* hexagonal ZnAuSb [#186], +3% biaxial strain in the (0001) plane: PBEsol volume 22.1 Å³ per atom
* trigonal Ti3W3Al2C4 [#156], -0.8% uniaxial strain along [0001]: LDA volume 11.8 Å³ per atom
* Ti3VCN [Amm2]: MACE-MPA-0 (machine-learned potential) volume 12.2 Å³ per atom
* trigonal Ca2Al2Se3Te2 [#164]: r2SCAN+D3(BJ) volume 28.8 Å³ per atom
* triclinic C6H14N4O4S2 [#2]: HSE06+D3 volume 10.2 Å³ per atom [measured: volume 10.37 Å³/atom (100 K, diffraction)]
* monoclinic Be2Pb5S5Se2 [#8]: PBEsol volume 25.3 Å³ per atom
* trigonal TaNb6WC4 [#156], -1% biaxial strain in the (0001) plane: HSE06 volume 13.5 Å³ per atom
* monoclinic Ni7PdAl4 [#6]: PBEsol volume 11.6 Å³ per atom